{"compound": "brucite H₂MgO₂", "method": "PET-MAD-S 1.6+D3(BJ) (machine-learned potential)", "V/N [A^3/atom]": 7.8, "experiment": "volume 8.15 Å³/atom (diffraction)"}
{"compound": "Na2SeO4", "space_group": "Fddd", "method": "MACE-MPA-0 (machine-learned potential)", "V/N [A^3/atom]": 14.7, "experiment": "volume 13.94 Å³/atom (diffraction)"}
{"compound": "MoN₂Ti", "space_group": "P3̄m1", "method": "DFT-PBEsol", "V/N [A^3/atom]": 9.6}
{"compound": "HfO₄Ti", "space_group": "Pmn2₁", "method": "DFT-PBE", "V/N [A^3/atom]": 19.0}
{"compound": "SnGeSi4", "space_group": "P-1", "method": "GFN1-xTB (tight binding)", "V/N [A^3/atom]": 23.7}
{"compound": "AlGa₃N₆Y₂", "space_group": "P1", "method": "DFT-PBEsol", "V/N [A^3/atom]": 12.9}
{"compound": "fcc Pt", "method": "DFT-PBE", "V/N [A^3/atom]": 15.6, "experiment": "volume 15.08 Å³/atom (diffraction)"}
{"compound": "Nb₂O₈TiV", "space_group": "C222", "method": "SevenNet-l3i5 (machine-learned potential)", "V/N [A^3/atom]": 12.9}
{"compound": "As4S3Se3", "space_group": "Cm", "method": "PBE+D3(BJ)", "V/N [A^3/atom]": 21.7}
{"compound": "AlCs₂H₆Na", "space_group": "Fm3̄m", "method": "DFT-PBEsol", "V/N [A^3/atom]": 15.2}
{"compound": "NiFe", "space_group": "P-6m2", "method": "DFT-PBEsol", "V/N [A^3/atom]": 10.8, "experiment": "NiFe (P4/mmm): volume 11.49 Å³/atom (diffraction)"}
{"compound": "Pt₅Y", "space_group": "P6/mmm", "method": "DFT (LDA)", "V/N [A^3/atom]": 17.5}